DFT results

In experiments on unstrained AlAs (cubic, F-43m), the smallest direct gap is 2.95 eV. According to GW (G0W0@PBE), cubic AlAs in #216 (cell parameters taken from AlP) has a calculated Eg^dir of 3.700 eV.
At the PBEsol level, anti-Ruddlesden-Popper Ba4Sb2O in I4/mmm (+3% uniaxial strain along [110]) shows a calculated Eg^dir of 0.614 eV.
Experiment gives unstrained SnCl2 (Pnma) a band gap of 3.9 eV. At the HSE06@PBE level, cotunnite-type SnCl2 in #62 (+1.5% (100) biaxial strain) shows a calculated Eg^dir of 4.250 eV.
At the r2SCAN level, monoclinic AlIn2As3 in #6 (+1.2% axial strain in the [100] direction) shows a calculated Eg^dir of 0.684 eV.
According to WC, Ga3PAs2 in P3m1 has a calculated Eg^dir of 0.690 eV.
According to HSE06, cubic ordered BaZr0.5Ti0.5O3 in #225 has a calculated Eg^dir of 3.879 eV.
According to PBEsol, trigonal CuLi2Br3 in #164 has a calculated Eg^dir of 1.998 eV.
According to PBE+D3(BJ), rhombohedral InSbI6 in #146 (cell parameters taken from BiSbI6) has a calculated Eg^dir of 1.701 eV.
According to PBE0@PBE, monoclinic GaAsP2Se6 in #4 has a calculated Eg^dir of 1.641 eV.
At the HSEsol level, Hf2GeSiO8 in I-4m2 (on the lattice of Hf2SnSiO8) shows a calculated Eg^dir of 6.017 eV.
In experiments on MgZn2O3 (alloy, P63mc), the band gap is 3.99 eV (film, optical transmission). According to LDA, MgZn2O3 in Cmc21 (+3% biaxial strain in the (001) plane, other dimensions held) has a calculated Eg^dir of 1.505 eV.
At the r2SCAN level, trigonal AlBN2 in #156 shows a calculated Eg^dir of 5.676 eV.
At the HSE06@PBE level, trigonal BiSbTe3 in #156 (at 0.5 GPa) shows a calculated Eg^dir of 0.466 eV.
Experimentally, unstrained TiO2 (anatase, I41/amd) has a smallest direct gap of 3.5 eV. At the WC level, trigonal TiO2 in #152 (+0.5% axial strain in the [0001] direction) (remark: doubtful: the cells may differ in a second way, such as a distortion that only some of them made, so their differences needn't come from the stated change) shows a calculated Eg^dir of 3.558 eV.
According to PBE0@PBE, trigonal Hf2GeO6 in #164 has a calculated Eg^dir of 4.464 eV.
Measurements on unstrained TiBaO3 (tetragonal, P4mm) find a smallest direct gap of 3.13 eV (single crystal, 298 K, from k^2 extrapolation, optical absorption edge). According to GW (G0W0@PBE), orthorhombic TiBaO3 in #38 (+3% strain along the [010] axis, no transverse cell relaxation) has a calculated Eg^dir of 4.419 eV.